InAl3P2As2 in R3m by r²SCAN -> lowest Γ-point phonon frequency excluding acoustic modes (imaginary reported as negative) 54.58 cm^-1, average electronic part of the relative permittivity 8.296, directionally averaged long-wavelength refractive index 2.880, optical anisotropy Δn (ne − no) 0.025
BaSrIn2N2 in Imma by WC -> density of states within about 0.4 eV of the Fermi energy 0.221 states/eV per atom
Li10N3Br in P-6m2, +2% biaxial strain in the (0001) plane by TASK -> calculated direct gap Eg,dir 2.656 eV
Ba3SrTaNbSe9 in P3m1 by HSEsol -> calculated bandgap energy 0.64 eV
CaCdAsH in P6_3mc, uniaxially strained by +1.5% along [11-20] by DFT-LDA (remark: doubtful) -> average electronic part of the relative permittivity 9.935, directionally averaged long-wavelength refractive index 3.152
ZrRuFePb in F-43m by HSE -> shear modulus (VRH average) 106.2 GPa, polycrystalline Young's modulus (Hill) 267.5 GPa, stiffness matrix element C11 312.2 GPa, stiffness matrix element C12 121.4 GPa, stiffness matrix element C44 114.1 GPa, polycrystalline Poisson's ratio ν (Hill average) 0.259
Cu2SnS3 in Imm2, at 12 GPa by DFT-LDA -> density of states within about 0.2 eV of the Fermi energy 0.020 states/eV per atom
YNbO4 in Cmc2_1, using the LaNbO4 cell parameters by GGA-PBEsol -> lowest Γ-point phonon frequency excluding acoustic modes (imaginary reported as negative) -25.48 cm^-1, average electronic part of the relative permittivity 5.176, directionally averaged long-wavelength refractive index 2.275
LiBa2NbO6 in Fm-3m by r²SCAN+SOC (remark: doubtful: a missing or small moment may come from starting with too little spin, or none) -> density of states within about 0.2 eV of the Fermi energy 1.248 states/eV per atom
MgIn2SnO6 in R3, uniaxial strain ∥ [1-100]: +1%, transverse dimensions constant by r²SCAN -> εs 11.5
Ag2TaNb5O16 in P1 by r²SCAN -> calculated direct gap Eg,dir 2.142 eV
HfSnPtSe6 in R3 by rVV10 (remark: doubtful: the gap is so narrow that the bands may be inverted) -> electron band mass 1.13 mₑ
Pd2InHf in P4/mmm by r²SCAN-L -> density of states within about 0.2 eV of the Fermi energy 0.502 states/eV per atom, average electron speed at the Fermi level 4.246 10⁵ m/s
MnFe2Co3 in P4/mmm, -2.4% equibiaxial strain in (110) by r²SCAN -> calculated bandgap energy 0.00 eV
Ca2Pd3 in Immm by WC -> density of states within about 0.2 eV of the Fermi energy 0.346 states/eV per atom
Ti2CuGe in P4/mmm, -1% equibiaxial strain in (001) by PET-OMat-S (machine-learned potential) -> mean atomic volume 14.8 Å³/atom
MnNbPt2 in P4/mmm by HSE -> compression modulus 190 GPa
Cs2Ba2AsSb in P4mm by PBEsol0 -> calculated bandgap energy 1.99 eV
Ca3GaO in Pm-3m, +1.6% equibiaxial strain in (001) by HSEsol -> calculated bandgap energy 0.00 eV
MgPt6Si in P4/mmm by r²SCAN -> density of states within about 0.2 eV of the Fermi energy 0.610 states/eV per atom
GaAl2P3 in Imm2 by PET-MAD-S 1.6 (machine-learned potential) -> mean phonon thermal conductivity κph at a temperature of 300 K 42.49 W/m-K, mean κ_lat of the monoisotopic crystal at room temperature 43.53 W/m-K
Hf4Al2CF in P-3m1, using the Hf4Al2CN cell parameters by MS-PBEl -> calculated bandgap energy 0.00 eV
SiP in R-3m by DFT-LDA -> calculated bandgap energy 0.33 eV [experiment: SiP (Cmc21): band gap = 1.71 eV]
ZrRuAl2 in Cmcm by LDA (VWN) -> calculated bandgap energy 0.00 eV
Nb3Mo5 in C2 by AM05 -> density of states within about 0.2 eV of the Fermi energy 0.527 states/eV per atom
SiO2 in C222_1, [100], [010] shear strain component = +1.2% by r²SCAN -> lowest Γ-point phonon frequency excluding acoustic modes (imaginary reported as negative) 52.13 cm^-1, average electronic part of the relative permittivity 2.153, directionally averaged long-wavelength refractive index 1.467 [experiment: unstrained SiO2 (amorphous): electronic permittivity = 2.1; unstrained SiO2 (quartz): refractive index = 1.544 (at 589 nm, single tabulated index)]
Gd3As2Bi in P-3m1 by HSE -> mean atomic volume 27.6 Å³/atom
MgMn3Se2Te2 in P3m1, at 8 GPa by DFT-LDA -> density of states within about 0.2 eV of the Fermi energy 0.891 states/eV per atom, spin polarization near EF 2.92 %, maximum local spin moment 2.200 μB
ordered Ba0.5Ca0.5 in P6_3/mmc by HISS+SOC -> density of states within about 0.2 eV of the Fermi energy 1.050 states/eV per atom, average electron speed at the Fermi level 2.744 10⁵ m/s
ScTaO4 in C2/c, -1.2% equibiaxial strain in (001) by HSE -> calculated bandgap energy 5.46 eV
NiAlP in F-43m by WC -> calculated bandgap energy 0.00 eV
K2GeBr4 in C2/m, using the K2SnBr4 cell parameters by r²SCAN -> calculated direct gap Eg,dir 2.777 eV